Calculated properties

| formula | space group | system | method | remark | computed smallest direct gap [eV] | expt. |
|---|---|---|---|---|---|---|
| InGaAlP3 | #156 | +1% biaxial strain in the (0001) plane | revPBE | - | 1.183 | - |
| Bi3As5O12 | #1 | - | PBE+D3(BJ) | - | 2.675 | - |
| ordered In0.25Ga0.75Te | #156 | - | PBE+D3(BJ) | - | 0.274 | - |
| bismuth oxyselenide | #139 | +3.6% biaxial strain in the (110) plane | DFT-PBE | - | 0.804 | - |
| WSiO4 | #113 | - | HSE06@PBE | - | 1.162 | - |
| Mo3S4Se2 | - | sheet, +1% biaxial strain in its plane | HSE06@PBE | - | 2.248 | - |
| K2AgBi | #63 | -0.75% uniaxial strain along [100] | GLLB-SC | - | 2.210 | - |
| ordered Hf0.5Zr0.5Se2 | #7 | - | DFT-PBEsol | - | 0.675 | - |
| octalithium silicate | #185 | +3% shear strain between [11-20] and [1-100] | WC | - | 4.538 | - |
| Na3Cu5O4 | #8 | -2.4% biaxial strain in the (001) plane | HSEsol | - | 2.176 | - |
| zinc tungstate | #13 | +1.5% uniaxial strain along [100] | HSE06@PBE | - | 4.807 | - |
| BaAlBO3F2 | P-62c | -1.5% biaxial strain in the (0001) plane, other dimensions held | PBE0@PBE | - | 9.382 | unstrained BaAlBO3F2 (P-62c): optical gap = 7.52 eV (UV absorption edge) |
| AlBN2 | P3m1 | -2% biaxial strain in the (0001) plane | HSE06@PBE | - | 6.660 | - |
| HfSnS4 | #164 | - | DFT-HSE06 | - | 2.455 | - |
| cubic barium chloride | - | +0.75% uniaxial strain along [001] | DFT (LDA) | - | 5.300 | - |
| Pb3Zr2Se7 | #139 | - | LAK | - | 0.824 | - |
| zinc-blende CdSe | F-43m | - | GW (G₀W₀@PBE) | - | 1.421 | band gap = 1.7 eV (sphalerite, 300 K, direct) |
| lithium aluminium hydride | #88 | - | GW (G₀W₀@PBE) | - | 5.632 | - |
| LiBiO3 | R-3 | - | r²SCAN0 | - | 3.839 | LiBiO3 (Pccn): optical gap = 1.63 eV (diffuse reflectance) |
| PbCdSeTe | #160 | -1.6% uniaxial strain along [0001] | AM05 | doubtful: the gap is so narrow that the bands may be crossed or inverted | 0.777 | - |
| Mg2AsBr | R3m | at 6 GPa | DFT (LDA) | doubtful: the gap is so narrow that the bands may be crossed or inverted | 0.104 | - |
| BN | F-43m | - | HSE03 | - | 10.26 | BN (hexagonal (h-BN), P63/mmc): smallest direct gap = 6.4 eV (film, 300 K, photocurrent spectroscopy) |
| ScAl2BN4 | #156 | - | DFT-PBEsol | - | 2.313 | - |
| ordered Sn1.5Si1.5N4 | #146 | - | DFT (LDA) | - | 1.505 | - |